Relaxed structures from a DFT study of Se on O's site in Dy2O3 (Ia-3)

They can include metastable forms and reference structures, such as a clean host or a free molecule. Learned potentials proposed many of the starting structures, and made any amorphous part.

A periodic cell (Dy64O95Se, charge +5, atomic moments summing to 0.8 μB), relaxed in r2SCAN:
160
Lattice="-10.5989 -10.5989 0 -10.5989 0 -10.5989 0 -10.5989 -10.5989" pbc="T T T"
O -12.135 -11.997 -20.191
O -14.879 -14.399 -19.837
O -17.27 -16.928 -19.699
Dy -13.622 -15.902 -18.556
Dy -12.96 -10.699 -18.635
Dy -15.946 -13.243 -18.229
Dy -10.523 -7.903 -18.217
O -17.278 -14.837 -17.38
O -11.709 -12.179 -17.377
O -14.554 -11.641 -17.403
O -16.856 -19.682 -17.327
O -14.868 -17.371 -17.272
O -9.129 -9.502 -17.319
O -14.407 -14.507 -16.961
O -19.683 -17.255 -16.944
Dy -9.724 -11.527 -16.851
O -11.964 -9.431 -16.608
Dy -18.328 -18.783 -16.066
Dy -13.322 -12.936 -15.974
Dy -13.268 -18.195 -15.893
Dy -15.886 -15.855 -15.881
Dy -10.636 -15.867 -15.903
Dy -18.565 -13.564 -15.884
Se -11.374 -9.807 -15.025
O -17.37 -17.23 -14.866
O -14.396 -9.22 -14.886
O -14.474 -19.826 -14.845
O -12.08 -14.396 -14.816
O -9.082 -11.995 -14.834
O -11.942 -11.384 -14.608
O -11.555 -6.896 -14.551
O -11.645 -17.331 -14.53
O -16.954 -14.377 -14.517
O -14.796 -12.091 -14.516
O -6.854 -9.489 -14.474
O -14.531 -16.936 -14.381
O -9.213 -14.856 -14.369
O -19.85 -14.849 -14.403
Dy -15.909 -18.52 -13.575
Dy -10.534 -13.33 -13.557
Dy -18.217 -15.871 -13.258
Dy -12.917 -15.883 -13.23
Dy -8.198 -10.717 -13.187
Dy -13.733 -10.566 -13.181
Dy -2.999 -10.589 -13.228
Dy -12.914 -5.262 -13.247
Dy -10.615 -18.535 -12.895
Dy -15.903 -13.258 -12.905
Dy -5.281 -13.267 -12.892
Dy -10.684 -7.837 -12.776
O -11.985 -9.599 -12.158
O -9.238 -16.942 -12.073
O -14.532 -14.843 -12.077
O -17.278 -11.651 -12.088
O -6.667 -11.66 -12.096
O -9.245 -6.33 -12.103
O -11.974 -20.154 -12.019
O -11.627 -14.392 -11.96
O -9.541 -12.109 -11.976
O -14.869 -9.113 -11.991
O -4.268 -9.084 -11.956
O -6.367 -6.771 -11.978
O -11.658 -3.82 -11.978
O -20.169 -12.093 -11.871
O -9.119 -9.214 -11.862
O -12.092 -6.691 -11.65
O -12.12 -17.264 -11.631
O -17.414 -14.508 -11.632
O -6.795 -14.53 -11.633
O -14.411 -11.971 -11.633
O -3.822 -11.974 -11.649
Dy -7.954 -18.184 -10.604
Dy -10.62 -15.899 -10.581
Dy -5.313 -15.895 -10.598
Dy -13.252 -13.59 -10.583
Dy -18.525 -12.929 -10.603
Dy -7.956 -12.938 -10.558
Dy -15.892 -10.608 -10.617
Dy -10.604 -10.625 -10.589
Dy -5.303 -10.595 -10.583
Dy -0.007 -10.569 -10.565
Dy -13.272 -8.309 -10.575
Dy -2.67 -8.281 -10.572
Dy -7.942 -7.611 -10.625
Dy -10.589 -5.303 -10.616
Dy -5.302 -5.303 -10.602
Dy -13.298 -3.015 -10.639
O -12.095 -11.955 -9.568
O -17.34 -9.182 -9.621
O -6.83 -9.227 -9.577
O -14.385 -6.674 -9.582
O -9.129 -3.926 -9.559
O -9.121 -14.525 -9.541
O -3.834 -6.675 -9.541
O -11.638 -9.096 -9.258
O -9.559 -17.405 -9.198
O -14.869 -14.401 -9.209
O -16.952 -12.073 -9.226
O -6.371 -12.085 -9.228
O -9.551 -6.796 -9.245
O -12.03 -4.337 -9.18
O -11.986 -14.852 -9.083
O -9.249 -11.631 -9.114
O -14.521 -9.553 -9.128
O -3.948 -9.572 -9.091
O -1.086 -9.139 -9.07
O -6.705 -6.341 -9.107
O -9.31 -0.991 -8.763
Dy -10.708 -2.793 -8.444
Dy -10.62 -13.236 -8.275
Dy -5.333 -7.956 -8.291
Dy -15.845 -7.902 -8.34
Dy -18.052 -10.522 -8.068
Dy -8.275 -15.852 -7.952
Dy -8.279 -5.303 -7.975
Dy -2.993 -5.315 -7.96
Dy -12.923 -10.594 -7.939
Dy -7.643 -10.58 -7.944
Dy -10.62 -7.928 -7.612
Dy -5.303 -2.678 -7.621
O -14.6 -11.644 -6.796
O -9.252 -9.514 -6.788
O -1.385 -6.463 -6.789
O -11.984 -6.295 -6.784
O -6.676 -4.267 -6.771
O -9.569 -14.395 -6.663
O -11.682 -12.084 -6.665
O -6.368 -9.095 -6.663
O -4.269 -6.809 -6.669
O -9.579 -3.516 -6.615
O -12.12 -9.207 -6.351
O -3.812 -3.938 -6.355
O -6.82 -11.955 -6.345
O -9.12 -6.584 -6.344
O -7.02 -1.329 -6.323
Dy -10.583 -15.867 -5.312
Dy -13.265 -12.909 -5.294
Dy -10.619 -10.582 -5.287
Dy -5.35 -10.601 -5.313
Dy -7.982 -8.269 -5.293
Dy -2.743 -7.526 -5.269
Dy -5.289 -5.322 -5.306
Dy -5.303 -0.02 -5.283
Dy -7.818 -3.126 -5.219
O -1.51 -3.951 -4.259
O -9.124 -11.957 -4.212
O -6.793 -6.67 -4.248
O -9.571 -9.088 -3.908
O -6.278 -3.868 -3.884
O -4.295 -1.485 -3.925
O -11.996 -11.646 -3.791
O -6.682 -9.547 -3.793
O -3.895 -6.356 -3.821
Dy -10.61 -13.229 -2.97
Dy -5.342 -7.939 -2.997
Dy -8.306 -10.581 -2.629
Dy -7.6 -5.333 -2.608
O -3.924 -4.278 -1.516
O -6.345 -6.803 -1.373
O -9.126 -9.221 -0.995

A periodic cell (Dy32O47Se, charge +4), relaxed in r2SCAN with forces of up to 0.31 eV/Å left:
80
Lattice="0 0 -10.5989 0 10.5989 0 10.5989 0 0" pbc="T T T"
Dy 7.922 2.361 -10.582
Dy 7.954 7.608 -10.593
Dy 0.022 5.351 -10.532
Dy 2.768 8.184 -10.511
Dy 0.118 10.505 -10.501
Dy 5.339 10.592 -10.539
O 3.78 1.372 -9.618
O 6.841 3.929 -9.574
O 9.159 9.242 -9.608
O 1.522 6.659 -9.509
O 9.594 1.48 -9.33
O 1.069 3.795 -9.249
O 6.342 6.795 -9.23
O 4.294 9.152 -9.179
O 6.696 1.091 -9.123
O 3.93 4.25 -9.139
O 9.23 6.353 -9.095
O 1.379 9.578 -9.024
Dy 5.33 2.695 -8.331
Dy 0.013 7.897 -8.31
Dy 3.03 0.017 -7.976
Dy 8.255 0 -8.028
Dy 7.616 5.31 -7.957
Dy 2.344 5.298 -7.941
Dy 10.598 2.698 -7.648
Dy 5.302 7.943 -7.622
O 9.229 4.252 -6.807
O 3.927 6.368 -6.778
O 6.657 9.569 -6.824
O 1.424 1.122 -6.734
O 4.297 1.54 -6.735
O 6.35 3.815 -6.689
O 1.067 6.838 -6.668
O 9.495 9.032 -6.731
O 9.133 1.324 -6.399
O 1.487 3.95 -6.352
O 6.817 6.687 -6.351
O 3.769 9.259 -6.34
Dy 0.031 10.464 -5.686
Dy 2.83 2.418 -5.461
Dy 5.286 0.005 -5.372
Dy 10.595 5.358 -5.358
Dy 7.884 8.254 -5.356
Dy 7.947 2.979 -5.333
Dy 5.331 5.328 -5.312
Dy 2.682 7.622 -5.321
O 6.694 1.404 -4.299
O 3.835 3.974 -4.284
O 9.134 6.769 -4.223
O 1.4 9.377 -4.204
O 9.627 3.818 -3.972
O 6.326 9.111 -3.967
O 3.781 1.114 -3.868
O 4.273 6.83 -3.94
O 6.71 4.263 -3.829
O 1.394 6.365 -3.811
O 9.186 9.759 -3.804
Dy 5.28 2.717 -3.019
Se 10.346 0.203 -2.851
Dy 0.103 7.833 -2.899
Dy 7.298 0.024 -2.678
Dy 3.045 5.353 -2.66
Dy 8.278 5.353 -2.68
Dy 2.545 10.446 -2.552
Dy 0.005 2.996 -2.255
Dy 5.354 7.89 -2.307
O 9.182 1.081 -1.765
O 1.41 4.38 -1.47
O 6.715 6.333 -1.496
O 4.06 9.514 -1.458
O 6.334 1.525 -1.375
O 4.254 3.825 -1.395
O 9.57 6.79 -1.357
O 1.407 1.377 -1.343
O 1.256 8.925 -1.254
O 9.131 3.942 -1.056
O 3.877 6.664 -1.049
O 6.815 9.229 -1.042
Dy 2.687 3.022 -0.018
Dy 5.332 5.295 -0.013

A periodic cell (Dy64O95Se, charge +6), relaxed in r2SCAN:
160
Lattice="-10.5989 -10.5989 0 -10.5989 0 -10.5989 0 -10.5989 -10.5989" pbc="T T T"
O -12.134 -11.994 -20.214
O -14.87 -14.388 -19.843
O -17.265 -16.913 -19.7
Dy -12.985 -10.711 -18.661
Dy -13.609 -15.903 -18.56
Dy -15.941 -13.255 -18.253
Dy -10.493 -7.898 -18.214
O -17.275 -14.816 -17.385
O -11.806 -12.248 -17.404
O -14.587 -11.621 -17.375
O -16.835 -19.67 -17.315
O -14.856 -17.366 -17.275
O -9.107 -9.47 -17.282
O -14.419 -14.503 -16.972
O -19.668 -17.229 -16.945
Dy -9.912 -11.416 -16.834
O -11.834 -9.522 -16.685
Dy -18.306 -18.764 -16.065
Dy -13.349 -12.945 -15.956
Dy -13.255 -18.19 -15.89
Dy -15.882 -15.859 -15.888
Dy -10.628 -15.853 -15.9
Dy -18.569 -13.569 -15.874
Se -11.825 -9.722 -14.97
O -17.361 -17.213 -14.855
O -9.121 -11.916 -14.88
O -14.44 -19.812 -14.829
O -12.09 -14.388 -14.81
O -13.509 -9.316 -14.817
O -11.937 -11.401 -14.649
O -11.551 -6.871 -14.58
O -11.635 -17.326 -14.527
O -16.942 -14.366 -14.519
O -14.808 -12.017 -14.457
O -6.831 -9.467 -14.466
O -14.522 -16.92 -14.392
O -19.836 -14.829 -14.398
O -9.217 -14.809 -14.366
Dy -15.89 -18.512 -13.573
Dy -10.537 -13.294 -13.567
Dy -18.214 -15.876 -13.257
Dy -12.902 -5.258 -13.251
Dy -12.914 -15.879 -13.226
Dy -8.191 -10.701 -13.205
Dy -2.977 -10.581 -13.225
Dy -10.605 -18.526 -12.898
Dy -15.94 -13.282 -12.877
Dy -5.276 -13.253 -12.907
Dy -13.707 -10.757 -12.942
Dy -10.672 -7.837 -12.803
O -11.973 -9.629 -12.17
O -9.234 -16.93 -12.07
O -14.534 -14.847 -12.072
O -17.287 -11.651 -12.073
O -6.663 -11.652 -12.107
O -9.247 -6.331 -12.118
O -11.957 -20.142 -12.01
O -11.629 -14.367 -11.965
O -9.53 -12.096 -11.984
O -14.863 -9.174 -12.039
O -4.256 -9.078 -11.954
O -6.368 -6.77 -11.975
O -11.655 -3.824 -11.995
O -20.162 -12.074 -11.862
O -9.112 -9.202 -11.874
O -3.823 -11.968 -11.652
O -12.087 -6.703 -11.675
O -12.107 -17.253 -11.626
O -17.425 -14.508 -11.628
O -6.791 -14.517 -11.636
O -14.5 -12.047 -11.483
Dy -13.289 -3.012 -10.656
Dy -7.969 -18.173 -10.582
Dy -10.611 -15.882 -10.589
Dy -5.312 -15.864 -10.584
Dy -18.535 -12.938 -10.594
Dy -7.95 -12.926 -10.571
Dy -15.961 -10.6 -10.563
Dy -10.579 -10.607 -10.589
Dy -5.301 -10.588 -10.599
Dy -13.264 -8.3 -10.579
Dy -2.662 -8.27 -10.573
Dy -7.948 -7.603 -10.627
Dy -10.592 -5.308 -10.62
Dy -5.309 -5.309 -10.598
Dy -13.245 -13.624 -10.548
Dy -0.005 -10.554 -10.549
O -12.085 -11.944 -9.591
O -17.376 -9.177 -9.576
O -6.836 -9.218 -9.575
O -14.385 -6.668 -9.597
O -9.138 -3.923 -9.564
O -9.114 -14.511 -9.546
O -3.838 -6.67 -9.543
O -11.635 -9.075 -9.269
O -9.558 -17.39 -9.2
O -14.88 -14.407 -9.196
O -16.993 -12.073 -9.204
O -6.37 -12.074 -9.227
O -9.549 -6.786 -9.248
O -12.035 -4.342 -9.203
O -11.979 -14.846 -9.075
O -9.237 -11.619 -9.114
O -3.954 -9.569 -9.099
O -14.526 -9.539 -9.146
O -1.09 -9.134 -9.053
O -6.706 -6.34 -9.106
O -9.367 -0.96 -8.668
Dy -10.717 -2.802 -8.433
Dy -10.609 -13.221 -8.28
Dy -5.335 -7.954 -8.304
Dy -15.847 -7.89 -8.333
Dy -8.267 -15.837 -7.954
Dy -7.645 -10.563 -7.967
Dy -18.074 -10.527 -7.998
Dy -8.28 -5.289 -7.972
Dy -3.018 -5.273 -7.988
Dy -12.913 -10.582 -7.948
Dy -10.608 -7.914 -7.608
Dy -5.301 -2.654 -7.602
O -14.567 -11.632 -6.801
O -9.222 -9.494 -6.784
O -1.359 -6.402 -6.82
O -11.97 -6.282 -6.784
O -6.688 -4.244 -6.767
O -9.554 -14.371 -6.666
O -11.66 -12.062 -6.674
O -4.293 -6.775 -6.69
O -6.32 -9.11 -6.64
O -9.593 -3.533 -6.618
O -12.1 -9.196 -6.357
O -6.825 -11.948 -6.335
O -9.1 -6.58 -6.335
O -3.815 -3.936 -6.332
O -6.914 -1.318 -6.306
Dy -2.683 -7.342 -5.378
Dy -10.547 -15.834 -5.305
Dy -13.245 -12.893 -5.298
Dy -5.431 -10.694 -5.34
Dy -15.871 -10.602 -5.279
Dy -10.599 -10.566 -5.29
Dy -7.957 -8.246 -5.288
Dy -5.332 -5.287 -5.306
Dy -7.851 -3.053 -5.248
O -1.502 -3.945 -4.263
O -9.092 -11.938 -4.203
O -6.795 -6.648 -4.207
O -9.518 -9.074 -3.905
O -6.308 -3.832 -3.9
O -4.264 -1.476 -3.923
O -11.97 -11.632 -3.794
O -6.565 -9.519 -3.767
O -3.902 -6.413 -3.837
Dy -10.599 -13.21 -2.963
Dy -5.379 -7.856 -2.901
Dy -8.286 -10.569 -2.612
Dy -7.628 -5.28 -2.608
O -3.927 -4.285 -1.536
O -6.351 -6.789 -1.357
O -9.112 -9.212 -0.993

A periodic cell (Dy32O47Se, charge +6), relaxed in r2SCAN with forces of up to 0.25 eV/Å left:
80
Lattice="0 0 -10.5989 0 10.5989 0 10.5989 0 0" pbc="T T T"
Dy 2.737 3.021 -10.552
Dy 7.969 7.542 -10.595
Dy 2.705 8.237 -10.579
Dy 7.901 2.344 -10.522
Dy 0.045 5.274 -10.535
Dy 0.068 10.548 -10.542
Dy 5.345 10.552 -10.497
O 3.856 1.365 -9.582
O 1.532 6.648 -9.568
O 9.119 9.219 -9.62
O 6.827 3.886 -9.546
O 9.545 1.45 -9.265
O 1.093 3.801 -9.216
O 6.405 6.73 -9.24
O 6.705 1.037 -9.064
O 3.977 4.25 -9.074
O 9.236 6.27 -9.12
O 4.245 9.067 -9.133
O 1.345 9.574 -9.046
Dy 10.588 7.822 -8.384
Dy 5.332 2.642 -8.261
Dy 3.067 0.039 -8.023
Dy 2.352 5.282 -7.963
Dy 8.28 10.528 -7.977
Dy 7.659 5.231 -7.942
Dy 0.029 2.696 -7.657
Dy 5.421 7.814 -7.727
O 1.48 1.202 -7.012
O 3.987 6.39 -6.806
O 9.507 8.956 -6.802
O 6.549 9.516 -6.792
O 4.302 1.438 -6.655
O 6.389 3.757 -6.655
O 9.232 4.194 -6.74
O 1.048 6.809 -6.672
O 6.857 6.629 -6.373
O 1.511 3.961 -6.317
O 9.382 1.129 -6.171
Dy 0.56 10.156 -6.04
O 2.775 9.524 -5.857
Dy 2.742 2.336 -5.4
Dy 2.742 7.415 -5.356
Dy 7.916 8.223 -5.381
Dy 7.941 2.966 -5.301
Dy -0.001 5.313 -5.33
Dy 5.374 5.263 -5.292
Dy 5.271 10.59 -5.229
O 6.749 1.29 -4.271
O 3.834 3.927 -4.285
O 9.101 6.724 -4.183
O 0.81 1.01 -4.068
O 9.59 9.713 -4.088
Se 9.65 0.861 -3.975
O 9.683 3.728 -3.92
O 4.339 6.775 -3.936
O 6.408 9.08 -3.909
O 3.848 1.113 -3.787
O 6.748 4.184 -3.835
O 1.41 6.503 -3.783
Dy 5.295 2.679 -2.984
Dy 10.568 7.804 -2.844
Dy 3.068 5.329 -2.643
Dy 8.285 5.253 -2.641
Dy 7.355 10.527 -2.534
Dy 2.46 0.069 -2.436
Dy 5.335 7.872 -2.282
Dy 0.134 2.884 -2.183
O 9.462 0.819 -2.081
O 1.462 4.362 -1.458
O 6.716 6.288 -1.5
O 1.133 9.12 -1.468
O 4.29 3.81 -1.387
O 3.992 9.558 -1.442
O 6.388 1.447 -1.348
O 9.585 6.721 -1.35
O 1.526 1.427 -1.058
O 9.187 3.824 -1.042
O 3.86 6.674 -1.029
O 6.786 9.16 -0.984
Dy 5.328 5.263 -0.005

A periodic cell (Dy64O95Se, charge +6), relaxed in r2SCAN with forces of up to 0.12 eV/Å left:
160
Lattice="-10.5989 -10.5989 0 -10.5989 0 -10.5989 0 -10.5989 -10.5989" pbc="T T T"
O -12.14 -12.003 -20.211
O -14.893 -14.4 -19.843
O -17.288 -16.925 -19.717
Dy -12.988 -10.724 -18.659
Dy -13.643 -15.906 -18.565
Dy -10.546 -7.825 -18.284
Dy -15.965 -13.245 -18.239
O -9.091 -9.325 -17.622
O -17.295 -14.828 -17.388
O -11.745 -12.232 -17.413
O -14.572 -11.646 -17.402
O -16.893 -19.705 -17.277
O -14.882 -17.38 -17.277
O -14.434 -14.516 -16.969
Dy -9.879 -11.182 -16.976
O -19.7 -17.212 -16.946
O -11.73 -9.51 -16.607
O -7.721 -11.677 -16.46
Dy -13.33 -12.957 -15.993
Dy -7.865 -8.227 -16.015
Dy -13.289 -18.203 -15.903
Dy -15.93 -15.874 -15.904
Dy -10.67 -15.897 -15.91
Dy -18.58 -13.555 -15.886
Dy -5.33 -10.565 -15.789
O -17.421 -17.243 -14.879
Se -11.493 -9.731 -14.902
O -14.359 -9.239 -14.903
O -14.485 -19.834 -14.846
O -12.134 -14.443 -14.803
O -9.759 -9.615 -14.793
O -11.635 -11.446 -14.696
O -11.674 -17.362 -14.526
O -16.962 -14.377 -14.525
O -14.755 -12.084 -14.504
O -11.578 -6.866 -14.536
O -14.558 -16.938 -14.403
O -19.861 -14.838 -14.394
O -9.232 -14.661 -14.382
O -6.797 -9.441 -14.401
Dy -15.92 -18.502 -13.564
Dy -10.691 -13.363 -13.481
Dy -18.228 -15.87 -13.269
Dy -12.966 -15.932 -13.238
Dy -3.003 -10.593 -13.214
Dy -12.92 -5.262 -13.25
Dy -13.755 -10.564 -13.146
Dy -8.2 -10.507 -13.089
Dy -10.627 -18.548 -12.9
Dy -15.905 -13.267 -12.919
Dy -5.308 -13.251 -12.905
Dy -10.655 -7.82 -12.778
O -11.987 -9.607 -12.161
O -9.255 -16.918 -12.129
O -14.542 -14.848 -12.082
O -9.542 -12.034 -12.149
O -17.278 -11.665 -12.074
O -6.685 -11.616 -12.099
O -9.24 -6.321 -12.089
O -11.975 -20.169 -12.01
O -11.664 -14.403 -11.956
O -14.898 -9.124 -11.992
O -4.269 -9.081 -11.958
O -6.378 -6.771 -11.971
O -11.671 -3.824 -11.98
O -20.162 -12.097 -11.844
O -6.817 -14.511 -11.662
O -3.842 -11.97 -11.651
O -9.117 -9.174 -11.708
O -12.128 -17.271 -11.629
O -17.405 -14.517 -11.634
O -14.428 -11.975 -11.614
O -12.101 -6.697 -11.649
Dy -7.959 -18.17 -10.631
Dy -10.614 -15.9 -10.593
Dy -5.33 -15.88 -10.608
Dy -13.263 -13.597 -10.583
Dy -18.516 -12.966 -10.612
Dy -7.97 -12.91 -10.601
Dy -15.917 -10.608 -10.604
Dy -10.647 -10.602 -10.573
Dy -5.314 -10.592 -10.581
Dy -0.015 -10.563 -10.553
Dy -13.293 -8.292 -10.573
Dy -2.679 -8.291 -10.573
Dy -7.944 -7.578 -10.576
Dy -10.615 -5.297 -10.617
Dy -5.301 -5.333 -10.62
Dy -13.311 -3.016 -10.648
O -9.133 -14.498 -9.571
O -12.13 -11.954 -9.565
O -17.371 -9.184 -9.623
O -6.83 -9.218 -9.564
O -14.424 -6.675 -9.584
O -9.133 -3.929 -9.565
O -3.834 -6.686 -9.54
O -9.56 -17.357 -9.252
O -14.842 -14.427 -9.243
O -16.994 -12.095 -9.157
O -6.399 -12.095 -9.246
O -9.267 -11.633 -9.159
O -11.675 -9.105 -9.247
O -9.572 -6.784 -9.222
O -12.053 -4.347 -9.186
O -11.982 -14.856 -9.098
O -3.962 -9.576 -9.091
O -14.556 -9.547 -9.122
O -1.113 -9.143 -9.066
O -6.694 -6.324 -9.089
O -9.381 -0.963 -8.621
Dy -10.719 -2.821 -8.41
Dy -10.633 -13.231 -8.281
Dy -5.34 -7.962 -8.284
Dy -15.881 -7.893 -8.319
Dy -18.05 -10.476 -8.05
Dy -8.283 -15.832 -7.96
Dy -7.658 -10.587 -7.953
Dy -8.319 -5.324 -7.976
Dy -2.973 -5.342 -7.966
Dy -12.967 -10.59 -7.927
Dy -5.201 -2.747 -7.705
Dy -10.636 -7.944 -7.603
O -14.716 -11.638 -6.789
O -9.268 -9.531 -6.791
O -1.409 -6.43 -6.773
O -12.002 -6.306 -6.777
O -6.669 -4.188 -6.827
O -9.581 -14.369 -6.67
O -11.732 -12.082 -6.671
O -6.377 -9.107 -6.663
O -4.279 -6.803 -6.672
O -9.611 -3.716 -6.658
O -6.832 -11.953 -6.35
O -12.142 -9.215 -6.353
O -3.794 -3.946 -6.381
O -9.137 -6.614 -6.322
Dy -10.595 -15.85 -5.303
Dy -13.282 -12.904 -5.279
Dy -10.633 -10.592 -5.283
Dy -5.353 -10.604 -5.317
Dy -7.991 -8.284 -5.293
Dy -2.746 -7.512 -5.271
Dy -5.287 -5.308 -5.31
Dy -7.881 -3.179 -5.348
O -6.806 -6.647 -4.274
O -1.529 -3.928 -4.251
O -9.134 -11.954 -4.202
O -9.579 -9.101 -3.907
O -6.313 -3.825 -3.942
O -4.304 -1.474 -3.917
O -12.008 -11.644 -3.789
O -6.678 -9.546 -3.784
O -3.912 -6.345 -3.843
Dy -10.621 -13.225 -2.959
Dy -5.356 -7.925 -3.01
Dy -8.309 -10.587 -2.622
Dy -7.616 -5.293 -2.638
O -3.949 -4.27 -1.535
O -6.363 -6.774 -1.409
O -9.135 -9.216 -0.999

A periodic cell (Dy32O47Se, charge +6), relaxed in r2SCAN with forces of up to 0.13 eV/Å left:
80
Lattice="0 0 -10.5989 0 10.5989 0 10.5989 0 0" pbc="T T T"
Dy 7.982 2.295 -10.574
Dy 5.303 5.312 -10.561
Dy 5.329 10.559 -10.576
Dy 10.515 5.278 -10.547
Dy 7.891 7.577 -10.539
Dy 2.624 8.3 -10.521
Dy 2.731 3.106 -10.392
Dy 10.401 10.462 -10.443
O 3.75 1.337 -9.591
O 1.359 6.759 -9.59
O 6.791 3.881 -9.52
O 9.021 9.206 -9.464
O 9.586 1.484 -9.15
O 1.011 3.864 -9.156
O 6.3 6.759 -9.18
O 4.224 9.088 -9.165
O 6.713 0.981 -9.115
O 9.178 6.309 -9.044
O 1.303 9.632 -8.978
O 3.885 4.207 -8.894
Dy 5.429 2.54 -8.392
Dy 10.507 7.937 -8.221
Dy 2.145 5.481 -8.051
Dy 8.259 0.001 -7.863
Dy 7.557 5.28 -7.914
Dy 3.031 10.518 -7.929
Dy 5.278 7.883 -7.566
Dy 10.554 2.714 -7.529
O 9.153 4.19 -6.767
O 6.628 9.525 -6.793
O 4.197 1.576 -6.671
O 6.101 3.83 -6.557
O 3.917 6.068 -6.587
O 1.005 6.809 -6.649
O 9.496 9.095 -6.596
O 1.512 3.972 -6.407
O 9.159 1.348 -6.253
Dy 3.721 3.758 -6.253
O 6.823 6.704 -6.326
O 3.788 9.138 -6.316
O 1.599 0.886 -6.24
Dy 7.873 2.955 -5.274
Dy 10.556 5.302 -5.276
Dy 5.336 10.512 -5.341
Dy 2.627 7.52 -5.244
Dy 7.921 8.271 -5.239
Dy 10.418 10.429 -5.197
Se 2.407 1.745 -4.969
Dy 5.591 5.613 -4.918
O 6.673 1.347 -4.221
O 3.981 4.039 -4.17
O 9.053 6.642 -4.205
O 1.438 9.113 -4.197
O 3.625 0.902 -4.037
O 9.52 3.769 -3.945
O 6.297 9.086 -3.897
O 1.152 1.418 -3.764
O 4.194 6.855 -3.783
O 6.731 4.191 -3.676
O 1.316 6.257 -3.733
O 9.187 9.49 -3.704
Dy 5.341 2.695 -2.912
Dy 10.523 7.847 -2.909
Dy 2.952 5.273 -2.554
Dy 8.275 5.314 -2.566
Dy 2.272 10.253 -2.646
Dy 7.578 10.579 -2.605
Dy 10.446 2.765 -2.344
Dy 5.283 7.956 -2.208
O 9.35 1.042 -1.475
O 6.626 6.319 -1.46
O 3.904 9.567 -1.463
O 1.382 4.006 -1.409
O 6.368 1.483 -1.335
O 4.244 3.78 -1.269
O 9.515 6.78 -1.291
O 1.006 9.194 -1.283
O 9.087 3.914 -1.041
O 6.795 9.22 -1.009
O 3.742 6.657 -0.939
